- Mg₆HfO₈ (space group Fm3̄m): DD-RSH-CAM+SOC calculated energy band gap 8.20 eV
- Na₂Li₂SnO₄ (space group C2/m), +3% [100] uniaxial strain, lateral dimensions fixed: CAM-B3LYP calculated energy band gap 6.74 eV
- Ag₂PdSn (space group P4/mmm): HSE06 calculated energy band gap 0.00 eV
- MgCdSe2 (space group P-4m2), -3.6% biaxial strain in the (001) plane: HSE06 calculated energy band gap 2.45 eV
- L12 PtAu₃: r2SCAN+SOC calculated energy band gap 0.00 eV
- InSb: HSE06 calculated energy band gap 0.26 eV; vs lab value: band gap 0.16 eV
- CaAl₂Te₄ (space group Cccm): HSE03+SOC calculated energy band gap 1.82 eV
- ZrSi2C3 (space group Imm2), -3.6% biaxial strain in the (100) plane: r2SCAN calculated energy band gap 0.33 eV
- NbRh₂Cu (space group P4/mmm): HSE06 calculated energy band gap 0.00 eV
- SnPb₃F₄Br₄ (space group Cm), under uniaxial strain of -1.6% in the [010] direction: DD-RSH-CAM+SOC calculated energy band gap 3.47 eV
- ZrSnO₄ (space group Cmmm): GW (G0W0@PBE) calculated energy band gap 3.81 eV
- LuScIn (space group P4/nmm), on the lattice of LaScIn: HISS calculated energy band gap 0.00 eV